DFT results

Within HSE06, Cs2AgPbBrCl5 (space group I4, No. 79) is found to have a calculated E_gap of 0.00 eV.

Within HSE06, Hf2ZrCrN4 (space group Pmmm, No. 47) is found to have a B0 of 250 GPa.

LiAcSbH (space group P3m1, No. 156) was studied in r²SCAN, where its length of lattice vector a equals 4.598 Å and its c-axis length equals 4.643 Å.

Within r2SCAN+rVV10, a rubidium substitutional on potassium in rinneite K3NaFeCl6 (substituted fraction x = 1/12) is found to have a net spin magnetization integrated over the cell of 16 μ_B and a largest local magnetic moment (spin contribution) of 3.619 μ_B.

Within HSE06, AuGaTe2 (space group I-42d, No. 122) is found to have a V/N of 29.9 Å3/atom.

Within r2SCAN+D3(BJ)-ATM, the S_i[0] defect in LaAuS2 (space group Pbcm, No. 57) (32-atom cell, from the pure elements) is found to have an E_f of 1.24 eV.

the (100) NbAsO5 surface (space group P4/n, No. 85) (9.9 Å film) was studied in HSE06, where its surface energy equals 1.16 J/m².

The (100) surface of Ga5P4As (space group I-4m2) (3.9 Å film) was studied in r²SCAN, where its calculated minimum direct energy gap equals 2.085 eV. When GaP0.8As0.2 (alloy, F-43m) is measured, the smallest direct gap is 2.44 eV (polycrystal, 1e+17 carriers per cm³, 300 K, electroreflectance).

The Sc_Mg defect in MgFeBi2O6 (space group R3, No. 146) (1 in 4) was studied in LDA, where its density of electronic states g(E) within roughly 0.4 eV on either side of the Fermi level equals 0.257 states/eV per atom, its degree of spin polarisation around EF equals -17.68 %, its net spin magnetization integrated over the cell equals 16.22 μ_B and its largest local magnetic moment (spin contribution) equals 3.865 μ_B.

Within HSE06, V substituting for Mn in YMn2O6 (space group P-31m) (1 in 6) is found to have a net spin magnetization integrated over the cell of 13 μ_B and a largest local magnetic moment (spin contribution) of 2.686 μ_B.

Within MACE-MPA-0 (machine-learned potential), the Co_Ge defect (4-fold site) in Ge3N4 (space group I41/amd, No. 141) (1 in 12) is found to have a substitution energy E_sub of 1.79 eV.

Ca2Pb4TeSe3S2 (space group Pmm2, No. 25) was studied in HSE06, where its average distance from S to its 6 nearest neighbors equals 3.002 Å.

A neutral Ga-on-P antisite in CuPt-ordered Ga2PAs (space group R3m) (28-atom cell) was studied in PBEsol+D3(BJ), where its calculated largest gap near EF equals 0.788 eV and its calculated HOMO-LUMO gap equals 0.000 eV. Experimentally, undoped GaP0.5As0.5 (alloy, F-43m) has a band gap of 2.05 eV.

Mg4Au2Ag3 (space group P-3m1, No. 164) was studied in PBEsol, where its density of electronic states g(E) within roughly 0.4 eV on either side of the Fermi level equals 0.269 states/eV per atom.

Within PBEsol, TiRhAs (space group F-43m, No. 216) is found to have a V/N of 16.5 Å3/atom. When TiRhAs (Pnma) is measured, the volume is 14.88 Å³/atom (diffraction).

Within MS-B86bl, the (101) VW surface (space group P4/nmm, No. 129) (8.2 Å film) is found to have an E_vac − EF of 4.09 eV.

Se substituting for Sb (site 1 of 3) in In7P2As2Sb3 (space group P1) (1 in 6) was studied in PBEsol, where its length of lattice vector a equals 4.395 Å, its cell parameter along the b axis equals 9.774 Å, its c-axis length equals 10.75 Å, its average distance from the dopant site to its 4 nearest neighbors equals 2.758 Å and its relative change in volume per atom equals -0.331 %.

Mg4Y5Zn (space group P4/mmm) was studied in SevenNet-0 (machine-learned potential), where its elastic constant C44 equals 19.29 GPa and its Poisson's ratio (Voigt–Reuss–Hill average) equals 0.348.

Cs2Cu2SSe (space group Amm2) was studied in HSE06, where its calculated minimum direct energy gap equals 2.763 eV.

The V_Cl[0] defect (2-fold site) in OsCl4 (space group Cmmm, No. 65) (30-atom cell) was studied in PBEsol, where its net spin magnetization integrated over the cell equals 1 μ_B and its largest local magnetic moment (spin contribution) equals 2.058 μ_B.

Within r2SCAN+SOC, the Fe_Zn defect in cubic ZnO2 (25% Fe) is found to have a net spin magnetization integrated over the cell of 0.001 μ_B, a largest local magnetic moment (spin contribution) of 2.315 μ_B and a maximum magnitude of the site-projected orbital moment of 0.007 μ_B.

Within r²SCAN, the P_C defect (next to 3 Mo and 1 Si) in MoSi2C3 (space group P63mc, No. 186) (1 in 24) is found to have a length of lattice vector a of 3.110 Å, a c-axis length of 16.34 Å, an average distance from the dopant site to its 4 nearest neighbors of 2.318 Å and a relative change in volume per atom of 2.059 %.

Within HSE06, the (101) Sc5Zn4Al surface (space group P4/mmm, No. 123) (13.0 Å film) (remark: doubtful: it includes the strain energy of another functional's geometry) is found to have a surface energy of 1.59 J/m².

Within r²SCAN, Ga6N2P3As (space group P3m1) is found to have a length of lattice vector a of 3.674 Å and a c-axis length of 18.00 Å.